First-principles data

DFT-PBE gives CsCl-type ScAg a calculated bandgap of 0.00 eV.
DFT (LDA) gives Cd3In in Pm-3m a calculated bandgap of 0.00 eV.
PBE+D3(BJ) predicts that In2GaAlN4 in P3m1 (P3m1-type order, 40% pairs of dissimilar atoms) has a calculated bandgap of 0.69 eV.
DFT-PBE predicts that InAl3O6 in R3 has a calculated bandgap of 3.79 eV.
DFT-PBEsol gives PbCd6HgSe8 in Pm (+1.5% biaxial strain in the (001) plane) (remark: doubtful: the gap is so narrow that the bands may be crossed or inverted) a calculated bandgap of 0.12 eV.
HSE06@PBE gives Ba3AlAs3 in Cmce ([010]–[001] shear strain: +2.25%) a calculated bandgap of 1.28 eV.
DFT-PBE predicts that MgZn3O4 in P3m1 (under uniaxial strain of -1% in the [0001] direction) has a calculated bandgap of 1.16 eV. Experiment gives MgZn3O4 (alloy, P63mc) a band gap of 3.83 eV (film, optical absorption).
PBE0 predicts that orthorhombic perovskite cadmium hafnate has a calculated bandgap of 4.92 eV.
DFT (LDA) predicts that zinc-blende tin monotelluride has a calculated bandgap of 0.00 eV. When SnTe (Fm-3m) is measured, the band gap is 0.18 eV.
DFT-PBEsol gives Co5Ni2SiGe3 in P-6m2 (at 6 GPa) a calculated bandgap of 0.00 eV.
DFT-PBEsol gives Y6ScAlN8 in C2/m (+0.5% biaxial strain in the (001) plane) (remark: doubtful: the gap is so narrow that the bands may be crossed or inverted) a calculated bandgap of 0.14 eV.
hybrid DFT (HSE06) predicts that In2SeS in P-3m1 (under biaxial strain of -1.5% in the (0001) plane) has a calculated bandgap of 1.49 eV.
PBEsol+D3(BJ) predicts that GaAlBi2 in P3m1 (under biaxial strain of +3% in the (0001) plane) has a calculated bandgap of 0.00 eV.
DFT (r2SCAN) predicts that orthorhombic lanthanum orthotantalate has a calculated bandgap of 3.84 eV.
DFT-PBE gives Al3InP4 in Pm-3m a calculated bandgap of 0.00 eV.
PW91 gives Cd2SeTe in P-6m2 a calculated bandgap of 0.00 eV.
HSE03 gives Y3In5N8 in Cmm2 a calculated bandgap of 1.91 eV.
PBE0@PBE predicts that Li2TaNbSe6 in R3 has a calculated bandgap of 1.65 eV.
DFT-PBEsol gives scandium orthoaluminate in R32 (R3-type order, 29% pairs of dissimilar atoms) a calculated bandgap of 4.19 eV.
HSEsol gives In2ScAlN4 in P3m1 (on the lattice of In2GaAlN4) a calculated bandgap of 1.91 eV.
DFT-PBEsol gives Ir4Mn3Al in Im-3m a calculated bandgap of 0.00 eV.
DFT-PBEsol gives cubic tricobalt tetraoxide a calculated bandgap of 0.19 eV.
DFT-PBEsol predicts that a sheet of Ga2TeSe (+2% uniaxial strain in its plane, at right angles to a shortest lattice vector) has a calculated bandgap of 1.16 eV.
rev-vdW-DF2 predicts that Ti2S3Se in P3m1 ((0001)-plane biaxial strain: +1.5%, cell clamped out of plane) has a calculated bandgap of 0.00 eV.